First-principles data

Within r2SCAN+D3(BJ), C4H4O2 (space group No. 4) (remark: doubtful) is found to have a hole mass (harmonic mean over directions) of 2.991 m_e.
rhombohedral elemental selenium (space group No. 148) (at 1.5 GPa) was studied in r2SCAN+D3(BJ), where its mean electron mass equals 0.33 m_e.
Within MS-B86bl, Al4N2AsSb (space group No. 115) is found to have a density of states within about 0.2 eV of the Fermi level of 0.223 states/eV per atom.
Within HSEsol, CaFe3O4 (space group No. 221) (spins 120° order) is found to have a net moment of 0.03 μB/atom.
W3CrB4 (space group No. 44) (-0.75% uniaxial strain along [100]) was studied in DFT-PBEsol, where its volume equals 9.8 Å³/atom.
Ba3FeSn2O9 (space group No. 164) (+1.6% uniaxial strain along [11-20]) was studied in LAK, where its density of states within about 0.4 eV of the Fermi level equals 0.153 states/eV per atom, its spin polarisation near the Fermi level equals 53.80 % and its largest spin moment on one atom equals 3.637 μB.
Within SCAN+rVV10, Pd2Pt2Al (space group No. 139) (on the lattice of Pd2Au2Al) is found to have a density of states within about 0.2 eV of the Fermi level of 1.034 states/eV per atom.
Within DFT-r2SCAN, B3AlN4 (space group No. 38) (remark: without LO-TO splitting) is found to have a top optical phonon of 1083 cm-1.
Within SevenNet-l3i5 (machine-learned potential), Ba3Tb2O5Cl2 (space group No. 139) is found to have a lowest optical phonon at the zone centre (negative if imaginary) of -61.02 cm⁻¹.
Within SevenNet-0 (machine-learned potential), sodium orthophosphate (space group No. 121) is found to have a volume of 14.0 Å³/atom.
Within MACE-MPA-0 (machine-learned potential), Sr2Ag2PSb (space group No. 187) is found to have a shear modulus (Hill average) of 26.58 GPa, a Young's modulus (Hill average) of 67.24 GPa, an elastic constant C11 of 99.52 GPa, an elastic constant C12 of 47.67 GPa, an elastic constant C13 of 25.06 GPa and an elastic constant C33 of 58.79 GPa.
Within HISS, gillespite-type SrCrSi4O10 is found to have a computed band gap of 5.16 eV.
Pt2CoAl3 (space group No. 123) was studied in MACE-MPA-0 (machine-learned potential), where its lowest optical phonon at the zone centre (negative if imaginary) equals 46.92 cm⁻¹.
Within PET-OMat-S (machine-learned potential), CuAlSeTe (space group No. 160) (remark: without LO-TO splitting) is found to have a top optical phonon of 318 cm-1.
tilasite (CaMgAsO4F) was studied in DFT-PBEsol, where its hole mass (harmonic mean over directions) equals 4.478 m_e.
Within rVV10, methyl cyanide (space group No. 14) (at 1.5 GPa) is found to have a volume of 8.9 Å³/atom. Experimentally, C2H3N (P21/c) at ambient pressure has a volume of 9.72 Å³/atom (293 K, diffraction).
C4H16Cl6N2Pt (space group No. 71) was studied in rVV10 (remark: doubtful), where its hole mass (harmonic mean over directions) equals 4.736 m_e.
C10H18Br2N4S2Sn (space group No. 2) was studied in optB88-vdW (remark: doubtful: the cell's symmetry or starting geometry may have kept it from a lower structure), where its mean electron mass equals 3.64 m_e.
boron monoselenide (space group No. 160) was studied in DFT-HSE06, where its computed smallest direct gap equals 3.988 eV.
Cu2ZnSiS4 (space group Pmn21) was studied in mBJ, where its onset of strong absorption (10 per μm) equals 3.319 eV, its reflectance at 589 nm equals 19.87 %, its refractive index at 589 nm equals 2.608, its extinction coefficient at 589 nm equals 0.002, its refractive index at 193 nm equals 2.601 and its extinction coefficient at 193 nm equals 1.203.
InAlB2N4 (space group No. 156) was studied in DFT-r2SCAN, where its lowest optical phonon at the zone centre (negative if imaginary) equals 87.98 cm⁻¹.
YScGa6 (space group No. 123) was studied in mBEEF, where its density of states within about 0.2 eV of the Fermi level equals 0.394 states/eV per atom.
Within HSE06+D3(BJ), silicon(IV) selenide (space group No. 164) is found to have a computed smallest direct gap of 1.889 eV.
BaGeBr6 (space group No. 225) was studied in PET-MAD-S 1.6 (machine-learned potential), where its energy of formation equals -1.21 eV/atom.